crystal  symmetry  case  functional  calculated minimum vertical band gap [eV]  measured
mercury beryllium sulfide (HgBeS₂)  #186  -  PBEsol  0.758  -
rubidium fluoride (RbF)  #221  -  WC  5.751  RbF (Fm-3m): band gap 10.3 eV
CuPt-ordered Ga₂PAs  -  at 1 GPa  PBE  0.817  GaP0.5As0.5 (alloy, F-43m): smallest direct gap 2.04 eV (polycrystal, 1e+17 carriers per cm³, 300 K, electroreflectance)
CdZnSe2  Pmn21  on the lattice of CdZnS2  HSE06@PBE  2.031  unstrained CdZnSe2 (alloy, F-43m): band gap 2.1 eV (experimental value quoted from Adachi's 2009 compilation)
LaTiNO2  Pmma  at 15 GPa  HSE06  1.718  -
lithium hafnium oxide (Li₂HfO₃)  #15  -  HSE06@PBE  6.268  -
Li4NH  I41/a  -2% biaxial strain in the (100) plane  PBE0@PBE  4.084  -
zinc-blende AlP  F-43m  -  GW (G0W0 from LDA)  3.809  smallest direct gap 3.6 eV (298 K, at zone centre)